First-principles data

Task: estimate the r²SCAN+D4 result for reedmergnerite (NaSi3BO8).
Answer: K0 78 GPa
Experiment gives NaSi3BO8 (P-1) a bulk modulus of 69.8 GPa (triclinic feldspar, B ordered in T1o, single crystal, 300 K, high-pressure single-crystal X-ray diffraction).